Computed values

CaCsPO4 [P21/m] by HSE06 hybrid DFT → calculated minimum vertical gap between the valence and conduction bands 6.66 eV, calculated E_gap with SO coupling 6.67 eV
Ce3Cs2S6 [C2/m] by HSE06 hybrid DFT → calculated minimum vertical gap between the valence and conduction bands 1.39 eV
C13H17BrO3 [P21] by HSE06 hybrid DFT → calculated minimum vertical gap between the valence and conduction bands 4.08 eV, calculated E_gap with SO coupling 4.02 eV
ErRbS2 [R-3m] by HSE06 hybrid DFT (remark: 4f levels left out) → calculated minimum vertical gap between the valence and conduction bands 4.03 eV
C10H12N4O [P2/c] by HSE06 hybrid DFT → calculated minimum vertical gap between the valence and conduction bands 2.47 eV, calculated E_gap with SO coupling 2.42 eV
VCe3O6 [R-3] by HSE06 hybrid DFT → calculated minimum vertical gap between the valence and conduction bands 1.31 eV
C24H28LiN8PrS4 [I-4] by HSE06 hybrid DFT (remark: 4f levels left out) → calculated minimum vertical gap between the valence and conduction bands 3.34 eV
Ga2Te5 [C2/m] by GW (G0W0@r2SCAN) → calculated minimum vertical gap between the valence and conduction bands 1.30 eV, QP weight at the VBM 0.76, CBM quasiparticle weight Z 0.77, calculated E_gap with SO coupling 0.90 eV, calculated E_g^dir (with SOC) 1.17 eV [observed: Ga2Te5 (I4/m): smallest direct gap = 1.36 eV (film, optical absorption corrected for scattering)]
Mg2FeSbO6 [R3] by HSE06 hybrid DFT → calculated minimum vertical gap between the valence and conduction bands 3.96 eV, calculated E_gap with SO coupling 3.83 eV
C8H7EuO9S [P-1] by HSE06 hybrid DFT → calculated minimum vertical gap between the valence and conduction bands 2.68 eV
C6H20N2O8P2 [P21/c] by HSE06 hybrid DFT → calculated minimum vertical gap between the valence and conduction bands 7.85 eV, calculated E_gap with SO coupling 7.85 eV
Pt3Ba2O8 [C2/m] by HSE06 hybrid DFT → calculated minimum vertical gap between the valence and conduction bands 2.61 eV, calculated E_gap with SO coupling 2.56 eV, calculated E_g^dir (with SOC) 2.68 eV